DFT-PBEsol predicts that Ca2PbSn5 (No. 47) has a near-Fermi-level density of states (DOS, window half-width ≈ 0.2 eV) of 0.367 states/eV per atom.

DFT-PBE predicts that FeCoMn2 (No. 225) has a near-Fermi-level density of states (DOS, window half-width ≈ 0.2 eV) of 0.929 states/eV per atom, a mean Fermi speed of 2.809 10⁵ m/s, a spin polarization near the Fermi level of 76.84 % and a maximum atom-resolved spin moment of 2.283 Bohr magnetons.

DFT-r2SCAN gives Ag3Cu3Sn2 (No. 6) (uniaxial [001] strain of +1%) a near-Fermi-level density of states (DOS, window half-width ≈ 0.2 eV) of 0.246 states/eV per atom, an E(ε) − E(0) of 0.166 meV atom⁻¹ and a uniaxial stress σ (positive in tension) of 0.455 GPa.

r2SCAN+rVV10 gives In4GaBi5 (I-4m2) (on the lattice of In4GaSb5) (remark: doubtful) a near-Fermi-level density of states (DOS, window half-width ≈ 0.2 eV) of 0.056 states/eV per atom.

DFT-PBEsol predicts that LiIrGa2 (No. 225) (biaxial ε∥ = -3%, (001) plane) has a near-Fermi-level density of states (DOS, window half-width ≈ 0.2 eV) of 0.384 states/eV per atom, a mean Fermi speed of 7.890 10⁵ m/s and an average in-plane stress (σxx + σyy)/2 (tensile > 0) of -1.317 GPa.

r2SCAN+rVV10 gives B2 ruthenium aluminide a near-Fermi-level density of states (DOS, window half-width ≈ 0.2 eV) of 0.753 states/eV per atom, a mean Fermi speed of 5.844 10⁵ m/s, a direction-averaged ωp of 8.038 eV and an orientationally averaged ρλ figure of merit of 5.540 10⁻¹⁶ Ω m².

DFT-PBE predicts that NiAs-type platinum monobismuthide has a near-Fermi-level density of states (DOS, window half-width ≈ 0.2 eV) of 0.481 states/eV per atom and a mean Fermi speed of 8.850 10⁵ m/s.

WC predicts that L10 NiFe (P4/mmm) (+1.5% uniaxial strain along [001], other dimensions held) has a near-Fermi-level density of states (DOS, window half-width ≈ 0.2 eV) of 0.660 states/eV per atom, a mean Fermi speed of 4.552 10⁵ m/s, a spin polarization near the Fermi level of -40.58 % and a maximum atom-resolved spin moment of 2.625 Bohr magnetons. In the lab, unstrained NiFe (alloy, Fm-3m) shows an ordered moment of 2.6 μB (for Fe, neutron diffuse scattering).

r2SCAN+rVV10 gives GePb2C2 (No. 160) a near-Fermi-level density of states (DOS, window half-width ≈ 0.2 eV) of 0.337 states/eV per atom.

vdW-DF2 predicts that ZrTiN2 (No. 123) (biaxial ε∥ = +2.25%, (100) plane) has a near-Fermi-level density of states (DOS, window half-width ≈ 0.2 eV) of 0.453 states/eV per atom and a mean Fermi speed of 6.668 10⁵ m/s.

DFT-r2SCAN gives D022 titanium trialuminide (uniaxial [110] strain of -1.6%) a near-Fermi-level density of states (DOS, window half-width ≈ 0.2 eV) of 0.390 states/eV per atom, a mean Fermi speed of 5.135 10⁵ m/s, an E(ε) − E(0) of 3.778 meV atom⁻¹ and a uniaxial stress σ (positive in tension) of -4.835 GPa.

WC gives ZrPdSi2 (Pmc21) a near-Fermi-level density of states (DOS, window half-width ≈ 0.2 eV) of 0.507 states/eV per atom.

DFT-PBE predicts that RuPtNi2Ge4 (No. 6) (biaxial ε∥ = -1.2%, (001) plane) has a near-Fermi-level density of states (DOS, window half-width ≈ 0.2 eV) of 0.313 states/eV per atom.

DFT-PBEsol gives HfVN2 (No. 187) (biaxial ε∥ = +1.2%, (0001) plane) a near-Fermi-level density of states (DOS, window half-width ≈ 0.2 eV) of 0.497 states/eV per atom, a mean Fermi speed of 3.211 10⁵ m/s, an E(ε) − E(0) of 5.256 meV atom⁻¹ and an average in-plane stress (σxx + σyy)/2 (tensile > 0) of 6.883 GPa.

DFT-PBEsol gives HfZn3 (I4/mmm) a near-Fermi-level density of states (DOS, window half-width ≈ 0.2 eV) of 0.323 states/eV per atom.

DFT-PBEsol gives TaNb2N3 (P-6m2) (+1% uniaxial strain along [11-20]) a near-Fermi-level density of states (DOS, window half-width ≈ 0.2 eV) of 0.092 states/eV per atom, an E(ε) − E(0) of 1.619 meV atom⁻¹ and a uniaxial stress σ (positive in tension) of 5.099 GPa.

WC predicts that SrFeO2 (No. 123) (biaxial ε∥ = +1.6%, (001) plane) has a near-Fermi-level density of states (DOS, window half-width ≈ 0.2 eV) of 0.490 states/eV per atom, a mean Fermi speed of 3.350 10⁵ m/s, a spin polarization near the Fermi level of -66.12 %, a maximum atom-resolved spin moment of 2.746 Bohr magnetons, an E(ε) − E(0) of 6.031 meV atom⁻¹ and an average in-plane stress (σxx + σyy)/2 (tensile > 0) of 4.082 GPa. Experimentally, unstrained SrFeO2 (P4/mmm) has an ordered moment of 3.6 μB (for Fe, 10 K, neutron powder diffraction).

DFT-PBE predicts that antiperovskite Fe2Ni2N (No. 123) (biaxial ε∥ = +2.4%, (001) plane) has a near-Fermi-level density of states (DOS, window half-width ≈ 0.2 eV) of 0.901 states/eV per atom, a spin polarization near the Fermi level of -65.29 %, a maximum atom-resolved spin moment of 2.750 Bohr magnetons, an E(ε) − E(0) of 14.37 meV atom⁻¹ and an average in-plane stress (σxx + σyy)/2 (tensile > 0) of 8.477 GPa.

DFT-r2SCAN predicts that SiGe (No. 194) has a near-Fermi-level density of states (DOS, window half-width ≈ 0.2 eV) of 0.324 states/eV per atom, a mean Fermi speed of 12.21 10⁵ m/s and a total energy with respect to the I-4m2 structure of 445.2 meV atom⁻¹.

DFT (LDA) predicts that SnGeN2 (No. 187) has a near-Fermi-level density of states (DOS, window half-width ≈ 0.2 eV) of 0.521 states/eV per atom.

DFT-PBE predicts that YAs (Fm-3m) (on the lattice of YSb) has a near-Fermi-level density of states (DOS, window half-width ≈ 0.2 eV) of 0.086 states/eV per atom.

DFT-PBE gives As3Se2S (No. 164) (remark: doubtful) a near-Fermi-level density of states (DOS, window half-width ≈ 0.2 eV) of 0.571 states/eV per atom.

AM05 gives manganese bismuth (No. 194) (biaxial ε∥ = +2.4%, (0001) plane) a near-Fermi-level density of states (DOS, window half-width ≈ 0.2 eV) of 0.478 states/eV per atom, a mean Fermi speed of 5.253 10⁵ m/s, a spin polarization near the Fermi level of 4.41 %, a maximum atom-resolved spin moment of 3.507 Bohr magnetons and an average in-plane stress (σxx + σyy)/2 (tensile > 0) of 2.678 GPa. In experiments on unstrained MnBi (NiAs type, P63/mmc), the ordered moment is 3.95 μB (for Mn, neutron diffraction).

vdW-DF2 predicts that AlB3N2Sb2 (No. 8) has a near-Fermi-level density of states (DOS, window half-width ≈ 0.2 eV) of 0.210 states/eV per atom.

optB88-vdW predicts that Ti3Co3Ge2Si (No. 174) has a near-Fermi-level density of states (DOS, window half-width ≈ 0.2 eV) of 0.809 states/eV per atom.

DFT-PBE gives Sr2Hf2SiCl5 (No. 71) (biaxial ε∥ = +0.5%, (010) plane) (remark: doubtful) a near-Fermi-level density of states (DOS, window half-width ≈ 0.2 eV) of 0.248 states/eV per atom.

DFT (LDA) gives L12 PdCu3 (starting from P4/mmm structure 2) a near-Fermi-level density of states (DOS, window half-width ≈ 0.2 eV) of 0.343 states/eV per atom.

PBEsol+SOC gives rocksalt indium phosphide a near-Fermi-level density of states (DOS, window half-width ≈ 0.2 eV) of 0.558 states/eV per atom.

DFT-r2SCAN gives beta-tin-type indium antimonide (No. 119) a near-Fermi-level density of states (DOS, window half-width ≈ 0.2 eV) of 0.385 states/eV per atom and a mean Fermi speed of 12.56 10⁵ m/s.

rev-vdW-DF2 predicts that CoSnH3 (No. 63) (P = 4 GPa) has a near-Fermi-level density of states (DOS, window half-width ≈ 0.2 eV) of 0.384 states/eV per atom.

DFT-PBE predicts that PbZnTe2 (No. 166) (in the PbCdTe2 lattice) (remark: doubtful) has a near-Fermi-level density of states (DOS, window half-width ≈ 0.2 eV) of 0.159 states/eV per atom.

DFT-PBE gives V6AlSb (No. 200) (in the V6AlAs lattice) a near-Fermi-level density of states (DOS, window half-width ≈ 0.2 eV) of 1.424 states/eV per atom, a spin polarization near the Fermi level of -12.69 % and a maximum atom-resolved spin moment of 0.106 Bohr magnetons.